DFT results

formula; symmetry; observed; theory; result
NaBiO2; C2/c; -; r²SCAN; magnetic moment per atom 0.0 μB per atom
Ba₄Bi₂O; I4mm, no. 107; -; r²SCAN; "G-modulus 19.5 GPa; E-modulus 49 GPa"
delta-WN; P-6m2, no. 187; bulk modulus = 383 GPa; r²SCAN; bulk modulus B0 402 GPa
Fe₃Zn; P6₃/mmc, no. 194; -; r²SCAN; "ρ 7.92 g/cm3; energy above the convex hull of competing phases 59 meV per atom; cohesion energy 3.82 eV/atom; total density of states (TDOS) at EF 0.66 per eV per atom"
SrRh₃Pb₂; P6/mmm, no. 191; -; r²SCAN; volume 22 Å3/atom
CeZrF₇; P2₁, no. 4; -; r2SCAN+U; "ρ 3.92 g/cm3; energy above the convex hull of competing phases 28 meV per atom"
LiHfPS; P4/nmm; -; r2SCAN+rVV10; volume 18 Å3/atom
LiLu2TaO6; R3; -; r2SCANh; magnetic moment per atom 0.0 μB per atom
Mn3Cu3GeAs2; P-62m; -; r²SCAN; computed bandgap 0.0 eV
LiDyS₂; P6₃mc, no. 186; -; r2SCAN+rVV10; E_f -2.1 eV/atom
KNa₅Bi₂; R3m, no. 160; -; r2SCAN+rVV10; magnetic moment per atom 0.0 μB per atom
CoTeBr; C2/m, no. 12; -; r2SCAN+rVV10; "ρ 6.36 g/cm3; energy above the convex hull of competing phases 102 meV per atom; cohesion energy 3.30 eV/atom"
W₂IrB₂; Pnnm, no. 58; -; r²SCAN; "ρ 17.18 g/cm3; energy above the convex hull of competing phases 55 meV per atom; cohesion energy 7.41 eV/atom; total density of states (TDOS) at EF 0.39 per eV per atom"
KNaThF₆; P-3, no. 147; -; TASK; excess of the minimum direct energy gap over Eg (DFT, TASK functional) 0.04 eV
KCrF₃; P4/mmm, no. 123; -; r2SCAN+U; E_f -2.8 eV/atom
Ti₆Hg₂B; P-3m1, no. 164; -; r²SCAN; "G-modulus 48 GPa; E-modulus 127 GPa"